DFT results

Pb2STe in R-3m, (11-20) surface, 6.5 Å film / PBEsol / average nearest-neighbor distance 2.936 Å / film thickness (nucleus to nucleus) 4.600 Å / shortest interatomic contact 2.857 Å
Hf4AuZn in C2/m / PW91 / ΔH_f -0.3 eV atom⁻¹
tetragonal Zr2CN in P4/mmm, (1 1 0) facet, t_film = 4.7 Å / PBE / density of states within about 0.2 eV of the Fermi energy 0.351 states/eV per atom
ZrHf5C6 in C2/m / PET-MAD-S 1.6 (machine-learned potential) / ΔH_f -1.1 eV atom⁻¹
Y2ScAlN4 in I4/mmm / PBE (remark: doubtful: the cell and its end members may not have kept one structure) / mixing energy relative to YScN2 and YAlN2 in the P4/mmm structure 5.591 meV/atom
monoclinic HfSnSO3 in Cm / r2SCAN / mean nearest-neighbour (NN) distance of oxygen for a coordination number of 3 2.114 Å / mean nearest-neighbour (NN) distance of sulfur for a coordination number of 3 2.495 Å
r-BN, sheet, 1 layer thick / rev-vdW-DF2 (remark: doubtful) / theoretical band-gap energy 4.3 eV [experiment: BN (R3m): optical gap 6.15 eV (film, 1 layer, 4 K, deep-UV reflectance contrast)]
rhombohedral SbBiSeTe2 in R3m, sheet, 1 layer thick / HSE06@PBE (remark: doubtful) / IP 5.3 eV